First-principles data

With SevenNet-l3i5 (machine-learned potential), we obtain for Ti2CoCuAl4 [R-3m] (-0.5% biaxial strain parallel to (11-20)) an atomic volume of 14.0 A^3/atom.

With N12, we obtain for Y5Ti3N8 [R-3m] an atomic volume of 12.0 A^3/atom.

With r²SCAN, we obtain for Zr3Ti2Si3 [Cmcm] (-1% biaxial strain parallel to (100)) an atomic volume of 17.8 A^3/atom.

With PET-OMAD-S (machine-learned potential), we obtain for CdPb4S5 [I4/mmm] an atomic volume of 24.7 A^3/atom.

With HSE, we obtain for LiSrHfNbO6 [F-43m] an atomic volume of 12.9 A^3/atom.

Calculations on InBP2 [P3m1] with r²SCAN yield an atomic volume of 18.1 A^3/atom.

Calculations on TiNbAl6 [Cmme] (under 8 GPa) with r²SCAN-L yield an atomic volume of 14.7 A^3/atom.

With MACE-MPA-0 (machine-learned potential), we obtain for A15 Nb3Ir an atomic volume of 17.4 A^3/atom. Experiment gives it a volume of 16.92 Å³/atom (diffraction).